Calculated properties

## C2ZnN2Se2 (P21/c)
r2SCAN+D3(BJ) results
volume: 19.2 Å3/atom

## ZrTi5AlSb2 (Amm2)
PBEsol results
volume: 18.5 Å3/atom

## GaAlBi2 (Pmm2)
r²SCAN results
volume: 32.2 Å3/atom

## B2 SrO, at 10 gigapascals
PBEsol results
volume: 13.4 Å3/atom
experiment: SrO (Fm-3m) at ambient pressure: volume 17.01 Å³/atom (diffraction)

## Sr2RhZn (P21/m)
r²SCAN results
volume: 28.3 Å3/atom

## Nb6MoRu (Fmmm)
r²SCAN results
volume: 17.0 Å3/atom

## TiAl2 (Cmmm), biaxially strained by +0.75% in the (100) plane
EAM (force field) results
volume: 17.2 Å3/atom
experiment: unstrained TiAl2 (Cmmm): volume 16.09 Å³/atom (diffraction)

## γ-MgH2 (Pbcn)
r²SCAN results
volume: 9.8 Å3/atom
experiment: MgH2 (P42/mnm): volume 10.27 Å³/atom (diffraction)

## spinel CdIn2O4 (Fd-3m), at 4 GPa
PET-MAD-S 1.6+D3(BJ) (machine-learned potential) results
volume: 13.4 Å3/atom
experiment: CdIn2O4 (Fd-3m) at ambient pressure: volume 13.75 Å³/atom (diffraction)

## wurtzite-stannite Cu2CdSiS4
HSE06 results
volume: 19.5 Å3/atom
experiment: volume 19.24 Å³/atom (diffraction)

## In6PBi2Sb3 (Cm), +2% uniaxial strain along [001]
PET-MAD-S 1.6 (machine-learned potential) results
volume: 34.6 Å3/atom

## TiN (P-6m2)
OFR2 results
volume: 9.7 Å3/atom
experiment: TiN (Fm-3m): volume 9.51 Å³/atom (diffraction)

## 1T-TiS2, +1% [0001] uniaxial strain
GFN1-xTB (tight binding) results
remark: doubtful: it relaxed to a cell whose proportions differ from the given one's by over 8%
volume: 17.4 Å3/atom
experiment: unstrained TiS2 (P-3m1): volume 19.14 Å³/atom (diffraction)

## Ca2CdO3 (C2/c)
PBEsol results
volume: 13.2 Å3/atom

## Ba3Ta2CrO9 (P-3m1), -1% [0001] uniaxial strain
PBEsol results
volume: 12.9 Å3/atom

## ordered GaTe0.5S0.5 (R3m), -2% [1-100] uniaxial strain
rev-vdW-DF2 results
volume: 26.0 Å3/atom

## La6Sn3O2 (I4/mmm)
MACE-MPA-0 (machine-learned potential) results
volume: 29.3 Å3/atom

## Y4In2O (P21/m), biaxially strained by +2% in the (001) plane
r²SCAN results
volume: 27.0 Å3/atom

## ordered Cd0.5Hg0.5Se (P4/mmm), at 1.5 gigapascals
r²SCAN results
volume: 23.0 Å3/atom

## Y6Ru4ZnCd (P4/mmm), at 2 gigapascals
PBEsol results
volume: 20.0 Å3/atom

## Mo3GeSi5 (I4mm), +2% biaxial strain in the (110) plane
optPBE-vdW results
volume: 14.6 Å3/atom

## AsCl5 (P21/c)
r2SCAN+D3(BJ) results
volume: 26.6 Å3/atom

## Hf2NbAl (Cmcm), -3% uniaxial strain along [001]
HSE06 results
volume: 19.2 Å3/atom

## La4Ag2InGa (R-3m)
PET-OMat-S (machine-learned potential) results
volume: 28.7 Å3/atom

## Ga2AlNP2 (P3m1)
PBEsol results
volume: 17.1 Å3/atom

## Mn3Co4Ga (Cmmm)
MACE-MPA-0 (machine-learned potential) results
volume: 11.9 Å3/atom

## Ba2InSbO6 (P4/mmm)
r2SCAN-L results
volume: 14.6 Å3/atom

## SrBi3Fe3TiO12 (R3)
MACE-MPA-0 (machine-learned potential) results
volume: 13.0 Å3/atom

## MnCo5Tl6 (Cmmm), -1% biaxial strain in the (001) plane
PBEsol results
volume: 16.1 Å3/atom

## CaCrBr6 (R-3)
r²SCAN results
volume: 28.8 Å3/atom

## BaZnO2 (P3121), biaxially strained by -1.6% in the (10-10) plane
r²SCAN results
volume: 16.6 Å3/atom
experiment: unstrained BaZnO2 (P3121): volume 17.00 Å³/atom (diffraction)

## Au5Zn (P-62m), -0.5% [0001] uniaxial strain
PBEsol results
volume: 16.8 Å3/atom